First-principles data

tetragonal ScPdCu (I4mm) by PET-MAD-S 1.6 (machine-learned potential) => elastic constant C44 50.49 GPa, Poisson's ratio (Hill average) 0.315
D022 VNi₃ (I4/mmm), under biaxial strain of +0.75% in the (001) plane by HSE06 => volume 10.8 Å³/atom [expt.: unstrained VNi3 (I4/mmm): volume 11.31 Å³/atom (diffraction)]
trigonal VSiGe (P3₂12) by GGA-PBEsol => density of states within about 0.4 eV of the Fermi level 0.495 states/eV per atom, highest zone-centre vibration of the computed cell 364.4 cm⁻¹, energy of mixing from VGe2 and VSi2 in the P6222 structure 30.92 meV/atom
trigonal RaMgPH (P3m1), under biaxial strain of -0.5% in the (0001) plane by r²SCAN => energy relative to the unstrained cell 0.407 meV/atom, mean in-plane stress, positive in tension -0.576 GPa
cubic Cs₂AgAlCl₆ (Fm3̄m) by rev-vdW-DF2 => calculated band gap 2.13 eV
tetragonal AuNiSn₄ (P4/mmm) by r²SCAN => density of states within about 0.4 eV of the Fermi level 0.424 states/eV per atom, highest zone-centre vibration of the computed cell 163.6 cm⁻¹
PbSiO4 (C2221) by r2SCAN50+SOC => calculated smallest direct gap 6.655 eV
tetragonal beryllium monoxide (P4₂/mnm) by Tersoff (force field) => volume 7.9 Å³/atom [expt.: volume 6.97 Å³/atom (diffraction)]
trigonal CaMgS₂O₈ (P3̄m1) by MACE-MPA-0 (machine-learned potential) => lowest optical phonon at the zone centre (negative if imaginary) -73.16 cm⁻¹
rhombohedral InAl₄N₅ (R3̄m) by GGA-PBEsol => lowest optical phonon at the zone centre (negative if imaginary) 118.7 cm⁻¹, mean lattice thermal conductivity at 300 K 18.80 W/(m K), lattice thermal conductivity across the c axis at 300 K 22.27 W/(m K), lattice thermal conductivity along the c axis at 300 K 11.86 W/(m K), mean lattice thermal conductivity at 300 K with a single isotope of each element 18.82 W/(m K), mean electronic relative permittivity 5.994 [expt.: Al0.8In0.2N (alloy, P63mc): electronic permittivity 4.8 (film, along c, 300 K, spectroscopic ellipsometry)]
3R-tantalum carbosulfide (R3̄m) by r2SCAN+D3(BJ) => density 9.199 g/cm³, mean distance to the nearest neighbour 2.328 Å, lattice constant a 3.273 Å, lattice constant c 25.56 Å, mean distance from the S site to its 3 nearest neighbours 2.478 Å [expt.: a = 3.276, c = 25.62 Å (tetradymite type, high-temperature phase)]
cubic Au₂In (Fd3̄m) by r²SCAN => lowest optical phonon at the zone centre (negative if imaginary) -57.79 cm⁻¹
rhombohedral ScAlCO (R3̄m) by HSE06 => lattice constant a 3.265 Å, lattice constant c 30.03 Å, density 3.592 g/cm³, mean distance to the nearest neighbour 1.988 Å [expt.: a = 3.26, c = 30.116 Å (293 K, X-ray diffraction)]
tetragonal PtAuAgZn (P4mm) by AM05 => formation energy -0.24 eV/atom
orthorhombic Ca₆PtAg (Amm2) by TM => density of states within about 0.2 eV of the Fermi level 0.772 states/eV per atom
Mg2Zn2HfSnO8 (C2/m) by LDA => hole mass (harmonic mean over directions) 1.671 m_e